DFT results

Formula; Symmetry; Case; measured; Theory; Remark; Result
chalcopyrite silver gallium telluride; -; -; volume 29.51 Å³/atom (diffraction); r2SCAN meta-GGA; -; volume per atom 30.6 Å3/atom
Pt3TeSe5; P3m1; neutral Pt vacancy (site 2 of 3), 36-atom cell; -; PBE+D3(BJ); -; electronic DOS in a window of about ±0.4 eV centered on the Fermi energy 0.332 states/eV per atom
rhodium; -; -; -; PBE+SOC; -; "electronic DOS in a window of about ±0.2 eV centered on the Fermi energy 1.282 states/eV per atom; mean magnitude of the group velocity on the Fermi surface 6.049 10⁵ m/s"
MgZnO2; Pmmn; (010) surface, 8.5 Å film; Mg0.5Zn0.5O (alloy): band gap 4.5 eV (film); HSE06@PBE; -; calculated E_gap 3.99 eV
trigonal As2GaIn2Sb; P3m1, #156; neutral As-on-Sb antisite, cell size N_atoms = 24; -; DFT (PBEsol); -; electronic DOS in a window of about ±0.4 eV centered on the Fermi energy 0.070 states/eV per atom
YCu; Pm-3m; (110) surface, 9.7 Å film; -; r2SCAN meta-GGA; -; electron work function 3.26 eV
monoclinic ordered PtS0.25Se1.75; Pm, #6; atomically thin sheet, 2 layers thick; -; vdW-DF-cx; doubtful; CBM depth below vacuum 4.66 eV
monoclinic pentascandium octachloride; C2/m, #12; atomically thin sheet, 1-layer slab; -; r2SCAN+rVV10; doubtful; electronic DOS in a window of about ±0.2 eV centered on the Fermi energy 0.401 states/eV per atom
tetragonal Mg4P2Se; P4/mmm, #123; Sb incorporated on the Se sublattice, on 1 of 4 sublattice sites; -; DFT-LDA; -; substitutional energy 2.92 eV
trigonal Ga4SSe2Te; P3m1, #156; -; -; PBE+D3(BJ); -; "polycrystalline shear modulus in the Voigt-Reuss-Hill approximation 20.00 GPa; VRH Young's modulus 49.41 GPa; elastic stiffness constant C11 89.16 GPa; elastic stiffness constant C12 23.10 GPa"
cubic rubidium magnesium hydride; -; -; -; DFT (PBE); -; "calculated largest energy gap near the Fermi level 2.255 eV; calculated electronic gap between occupied and empty levels 2.255 eV"
orthorhombic MoSe4Ta; Pmmn, #59; atomically thin sheet, 2 layers thick; -; optB88-vdW; -; electronic DOS in a window of about ±0.2 eV centered on the Fermi energy 0.584 states/eV per atom
WN; P63mc; -; -; DFT (PBE); -; "electronic DOS in a window of about ±0.2 eV centered on the Fermi energy 0.673 states/eV per atom; mean magnitude of the group velocity on the Fermi surface 3.985 10⁵ m/s"
clinopyroxene MgGeO3; C2/c; (001) surface, 10.3 Å film; bulk MgGeO3 (Pbca): optical gap 5.68 eV (polycrystal, 295 K, diffuse reflectance); PBE+D3(BJ); -; calculated E_gap 2.02 eV
orthorhombic Mo2NbW2; Fmmm, #69; -; -; DFT (PBE); -; total density of states (TDOS) at E_F 0.480 states/eV per atom
SnSi5C6; P3m1; neutral C vacancy (site 2 of 6), 48-atom cell, from the pure elements; -; DFT (PBEsol); -; defect formation energy 3.69 eV
magnesium oxide(001) surface; -; d_slab = 8.4 Å; -; DFT (PBEsol); -; "mean distance to the closest neighbouring atom 2.097 angstrom; vertical distance between the film's topmost and bottommost nuclei 6.371 angstrom; shortest nearest-neighbor distance 2.088 angstrom"
W4S3Se4Te; Cm; -; -; HSE06 hybrid DFT; -; calculated E_gap 1.35 eV
GePbS3; -; neutral vacancy on the Pb sublattice in a sheet, cell size N_atoms = 20; -; HSE06 hybrid DFT; doubtful; VBM depth below vacuum 6.87 eV
monoclinic H3La4N3; P2/m, #10; -; -; PET-MAD-S 1.6 (machine-learned potential); -; formation energy from the elements -1.22 eV atom⁻¹
trigonal diniobium carbide(11-20) surface; P-3m1, #164; d_slab = 4.7 Å; -; DFT-LDA; -; electronic DOS in a window of about ±0.2 eV centered on the Fermi energy 0.862 states/eV per atom
orthorhombic C5HfTa3W; Imm2, #44; -; -; PET-MAD-S 1.6 (machine-learned potential); -; volume per atom 11.2 Å3/atom
CoMnAs2; Pmn21; (100) surface, 6.9 Å film; -; DFT-LDA; -; "electronic DOS in a window of about ±0.2 eV centered on the Fermi energy 0.724 states/eV per atom; spin polarisation in the vicinity of the Fermi level -16.15 %; largest atomic spin magnetic moment 3.353 μB"
monoclinic GaInO6Sc2; Cm, #8; -; -; DFT (PBE); -; electron band mass 0.38 m0
SnSiO4; C2; -; -; MACE-MPA-0 (machine-learned potential); -; bulk modulus B_0 35 GPa
W3S5Se; -; neutral W vacancy (next to 4 S and 2 Se) in a sheet, 27-atom cell; -; DFT (PBEsol); -; "out-of-plane distance between the outermost atoms 3.404 angstrom; mean outward displacement of first-shell atoms from the defect site -0.025 angstrom; maximum host-atom displacement Δr_max 0.118 angstrom"
trigonal AlAsGaN(11-20) surface; P3m1, #156; d_slab = 3.6 Å; -; PBEsol+D3; doubtful: it includes the strain energy of another functional's geometry; γ_surf 0.46 J/m²
PtNiAl2; Pmn21; (100) surface, 4.1 Å film; -; DFT (PBE); -; "mean distance to the closest neighbouring atom 2.489 angstrom; vertical distance between the film's topmost and bottommost nuclei 2.134 angstrom; shortest nearest-neighbor distance 2.446 angstrom"
monoclinic Hg2SSeTe2Zn2; Pm, #6; -; -; Stillinger-Weber (force field); -; "polycrystalline shear modulus in the Voigt-Reuss-Hill approximation 19.05 GPa; VRH Young's modulus 51.99 GPa; largest normal-mode wavenumber at the simulation cell's Brillouin-zone center 407.2 cm-1; enthalpy of mixing ΔH_mix from the R3m end members HgZnSTe and HgZnSeTe 2.827 meV/atom"
orthorhombic Fe3Ge2Mo3; Pmmm, #47; -; -; rSCAN; -; "electronic DOS in a window of about ±0.4 eV centered on the Fermi energy 0.639 states/eV per atom; spin polarisation in the vicinity of the Fermi level -6.42 %; largest atomic spin magnetic moment 2.788 μB"
rhombohedral AlInO6Sc2; R3, #146; -; -; DFT (PBE); -; "unit cell dimension a 5.268 angstrom; unit cell dimension c 14.17 angstrom"
cotunnite-type calcium hydride; Pnma, #62; -; formation enthalpy -186.2 kJ/mol, or -0.6433 eV/atom (298 K); DFT (PBEsol); -; formation energy from the elements -0.62 eV atom⁻¹